First-principles data

We ran r2SCAN meta-GGA on GaTa2C MAX phase (P63/mmc) and found that its lattice constant a is 3.107 Å, its lattice constant c is 13.55 Å, its density is 13.01 g/cm³, its mean distance to the nearest neighbour is 2.333 Å, its shortest distance from Ta to its first shell of neighbours is 2.177 Å and its longest distance from Ta to its first shell of neighbours is 2.177 Å. In experiments on it, a = 3.1, c = 13.57 Å (MAX phase) and the density is 13.01 g/cm³ (X-ray diffraction).

We ran HSE06 hybrid DFT on trigonal Zn3Hg2MgTe6 (P3m1) (-3.6% strain applied along the [0001] axis) and found that its lattice constant a is 4.517 Å, its lattice constant c is 21.30 Å, its density is 6.123 g/cm³, its mean distance to the nearest neighbour is 2.693 Å, its shortest distance from Hg to its first shell of neighbours is 2.786 Å and its longest distance from Hg to its first shell of neighbours is 2.792 Å.

When orthorhombic Ga2BP3 (Cmc21) (+1.5% strain applied along the [010] axis) is calculated with r2SCAN meta-GGA, the lattice constant a is 10.85 Å, the lattice constant b is 6.373 Å, the lattice constant c is 5.943 Å, the density is 3.932 g/cm³, the mean distance to the nearest neighbour is 2.112 Å and the shortest distance from P to its first shell of neighbours is 1.989 Å.

We ran DFT (PBEsol) on hexagonal Pd5Mn (P-62m) (remark: not the ground state) and found that its lattice constant a is 4.741 Å, its lattice constant c is 4.461 Å, its density is 11.22 g/cm³, its mean distance to the nearest neighbour is 2.731 Å, its shortest distance from Mn to its first shell of neighbours is 2.730 Å and its longest distance from Mn to its first shell of neighbours is 2.737 Å.

When tetragonal Ti2LaKO6 (P4/mmm) is calculated with HSE06 hybrid DFT, the lattice constant a is 3.892 Å, the lattice constant c is 7.806 Å, the density is 5.192 g/cm³ and the mean distance to the nearest neighbour is 2.093 Å.

We ran r2SCAN meta-GGA on monoclinic Hg2PCl2 (C2/m) and found that its lattice constant a is 8.753 Å, its lattice constant b is 8.021 Å, its lattice constant c is 7.698 Å, its density is 6.944 g/cm³, its mean distance to the nearest neighbour is 2.460 Å and its β of the conventional cell is 117.1 °. When it is measured, b = 7.977 Å (single crystal, single-crystal diffraction, on the paper's own axes).

We ran r2SCAN meta-GGA on tetragonal PdPtFeTa (I-4m2) ((001) in-plane biaxial strain of +1%) and found that its lattice constant a is 3.895 Å, its lattice constant c is 7.871 Å, its density is 14.97 g/cm³, its mean distance to the nearest neighbour is 2.754 Å, its shortest distance from Fe to its first shell of neighbours is 2.754 Å and its longest distance from Fe to its first shell of neighbours is 2.769 Å.

When trigonal Zn2BeCdS4 (P3m1) is calculated with r2SCAN meta-GGA, the lattice constant a is 3.782 Å, the lattice constant c is 12.66 Å, the density is 4.027 g/cm³, the mean distance to the nearest neighbour is 2.272 Å, the shortest distance from Zn to its first shell of neighbours is 2.306 Å and the longest distance from Zn to its first shell of neighbours is 2.333 Å.